Simulation summary

formula & space group & case & method & remark & result & lab value \\
\hline
FITeZr & R3m & on the lattice of ZrTeHI & HLE17 & - & effective mass of electrons 0.88 m_e & - \\
InSbF6 & C2/m & +1.5% uniaxial strain along [100] & DFT (PBEsol) & - & atomic volume 18.2 Å^3/atom & - \\
AsIn6P4Sb & C222 & - & vdW-DF-C09 & - & E_f -0.13 eV/atom & - \\
AuC2Na & P4/mmm & +1% biaxial strain in the (001) plane & SCAN+rVV10 & - & atomic volume 17.8 Å^3/atom & - \\
Re2GaC & C2/m & - & rev-vdW-DF2 & doubtful: it includes the strain energy of another functional's geometry & structural energy difference relative to the P63/mmc form -16.60 meV per atom & - \\
C6F2N4S2 & P21/c & at 6 GPa & rVV10 & - & atomic volume 11.3 Å^3/atom & - \\
O8Si3Sr2 & C2/m & - & HSE06 hybrid DFT & - & computed minimum direct band gap 5.915 eV & - \\
InS2Y & R-3m & - & PET-MAD-S 1.6 (machine-learned potential) & - & elastic tensor component C44 23.27 GPa; Poisson's ratio from the Hill-averaged bulk and shear moduli 0.269; polycrystalline longitudinal sound velocity 4.480 km s⁻¹; S-wave velocity of the polycrystalline material 2.520 km s⁻¹; θD^el 282.5 K & - \\
InNi2U2 & P4/mbm & - & r2SCAN meta-GGA & - & density of states within about 0.2 eV of the Fermi energy 1.210 states/eV per atom; degree of spin polarisation around EF 43.63 %; largest on-site spin moment 1.956 Bohr magnetons & - \\
MgZrZn & P4/nmm & on the lattice of MgZrAg & HISS & - & density of states within about 0.2 eV of the Fermi energy 0.503 states/eV per atom & - \\
antimony(III) oxide & P63mc & at 12 GPa & HSE06 hybrid DFT & - & computed E_gap 1.38 eV & Sb2O3 (Fd-3m) at ambient pressure: optical gap = 4.0 eV (roughly, for indirect transitions, at an unstated temperature, by optical measurements) \\
Al2GeO2 & I4/mmm & - & BLYP & - & density of states within about 0.2 eV of the Fermi energy 0.274 states/eV per atom & - \\